cubic strontium disilicide, -1.5% biaxial strain in the (111) plane by r²SCAN (remark: without LO-TO splitting) => highest Γ-point phonon frequency 431 cm-1
Sc4GeO8 [C2/m] by MACE-MPA-0 (machine-learned potential) (remark: without LO-TO splitting) => highest Γ-point phonon frequency 666 cm-1
GaAl2P2As [Cm] by GFN1-xTB (tight binding) (remark: without LO-TO splitting) => highest Γ-point phonon frequency 404 cm-1
In3GaTe4 [Cmmm] by PET-MAD-S 1.6 (machine-learned potential) (remark: without LO-TO splitting) => highest Γ-point phonon frequency 129 cm-1
lithium tetrabromogallate [Cmmm], on the lattice of LiAlBr4 by PBE+D3(BJ) (remark: without LO-TO splitting) => highest Γ-point phonon frequency 367 cm-1
RhPb [P6_3/mmc], on the lattice of RhSn by r²SCAN (remark: without LO-TO splitting) => highest Γ-point phonon frequency 213 cm-1
Ge5Sn7 [Pmm2] by GFN1-xTB (tight binding) (remark: without LO-TO splitting) => highest Γ-point phonon frequency 231 cm-1
BaPbTi2O6 [Amm2] by PBEsol (remark: without LO-TO splitting) => highest Γ-point phonon frequency 680 cm-1
WSiC2 [P3m1] by PBEsol (remark: without LO-TO splitting) => highest Γ-point phonon frequency 779 cm-1
Au4NF [P-43m] by PET-MAD-S 1.6 (machine-learned potential) (remark: without LO-TO splitting) => highest Γ-point phonon frequency 666 cm-1
Mg2Pb [Fm-3m], on the lattice of Mg2Sn by PET-OMat-S (machine-learned potential) (remark: without LO-TO splitting) => highest Γ-point phonon frequency 209 cm-1
ZrZn3 [Pm-3m] by PET-MAD-S 1.6 (machine-learned potential) (remark: without LO-TO splitting) => highest Γ-point phonon frequency 230 cm-1
rhombohedral Bi [R-3m], at 4.5 GPa by PBE (remark: without LO-TO splitting) => highest Γ-point phonon frequency 97 cm-1; vs experiment: Bi (rhombohedral, R-3m) at ambient pressure: highest zone-centre phonon = 90 cm⁻¹ (single crystal, 300 K, Raman scattering)
Ti6CoCu [P-6m2] by MACE-MPA-0 (machine-learned potential) (remark: without LO-TO splitting) => highest Γ-point phonon frequency 245 cm-1
Cu2O [Pn-3m], +2.4% biaxial strain in the (001) plane by rigid-ion Morse (force field) (remark: without LO-TO splitting) => highest Γ-point phonon frequency 728 cm-1; vs experiment: unstrained Cu2O (cuprite, Pn-3m): highest zone-centre phonon = 605 cm⁻¹ (single crystal, infrared reflectance with Kramers-Kronig transformation)
MnAg3 [Pmm2] by PET-OMat-S (machine-learned potential) (remark: without LO-TO splitting) => highest Γ-point phonon frequency 174 cm-1
AgCuO [Cmme] by PBEsol (remark: without LO-TO splitting) => highest Γ-point phonon frequency 677 cm-1
α-cesium lead iodide, at 1 GPa by PET-MAD-S 1.6+D3(BJ) (machine-learned potential) (remark: without LO-TO splitting) => highest Γ-point phonon frequency 107 cm-1
zincblende zinc oxide, +2% biaxial strain in the (111) plane, other dimensions held by PBEsol+D3(BJ) (remark: without LO-TO splitting) => highest Γ-point phonon frequency 394 cm-1; vs experiment: unstrained ZnO (P63mc): highest zone-centre phonon = 551.7 cm⁻¹ (single crystal, 10 K, inelastic neutron scattering)
K2Ca2AsP [P4mm] by MACE-MPA-0 (machine-learned potential) (remark: without LO-TO splitting) => highest Γ-point phonon frequency 230 cm-1
RuSi2 [Fm-3m], on the lattice of CoSi2 by MACE-MPA-0 (machine-learned potential) (remark: without LO-TO splitting) => highest Γ-point phonon frequency 405 cm-1
potassium antimonide [P6_3/mmc] by revPBE (remark: without LO-TO splitting) => highest Γ-point phonon frequency 131 cm-1
WCo2 [P-3m1] by PET-OMat-S (machine-learned potential) (remark: without LO-TO splitting) => highest Γ-point phonon frequency 217 cm-1
WZrSe4 [P-6m2] by GFN1-xTB (tight binding) (remark: without LO-TO splitting) => highest Γ-point phonon frequency 271 cm-1
titanium dioxide [P4_2/nmc], on the lattice of ZrO2 by PBEsol (remark: without LO-TO splitting) => highest Γ-point phonon frequency 562 cm-1; vs experiment: unstrained TiO2 (rutile, P42/mnm): highest zone-centre phonon = 826 cm⁻¹ (B2g, highest Raman-active mode)
YHg [Pm-3m], +1% biaxial strain in the (001) plane by PBEsol (remark: without LO-TO splitting) => highest Γ-point phonon frequency 99 cm-1
NaCl-type barium selenide, at 1 GPa by PET-OMat-S (machine-learned potential) (remark: without LO-TO splitting) => highest Γ-point phonon frequency 105 cm-1; vs experiment: BaSe (Fm-3m) at ambient pressure: highest zone-centre phonon = 100 cm⁻¹ (infrared reflection TO mode)
lithium zinc thiophosphate [I-4] by PBE (remark: without LO-TO splitting) => highest Γ-point phonon frequency 527 cm-1
ZnHgSeTe [Pmm2] by SevenNet-0 (machine-learned potential) (remark: without LO-TO splitting) => highest Γ-point phonon frequency 157 cm-1
NaCaAlAs2 [Pmmm] by PET-OMat-S (machine-learned potential) (remark: doubtful: it relaxed to a cell whose proportions differ from the given one's by over 8%; without LO-TO splitting) => highest Γ-point phonon frequency 282 cm-1
WMoSTe3 [P3m1], +2% uniaxial strain along [1-100], other dimensions held by rVV10 (remark: without LO-TO splitting) => highest Γ-point phonon frequency 354 cm-1
HfTiSO [P3m1], on the lattice of HfZrSO by SevenNet-0 (machine-learned potential) (remark: without LO-TO splitting) => highest Γ-point phonon frequency 384 cm-1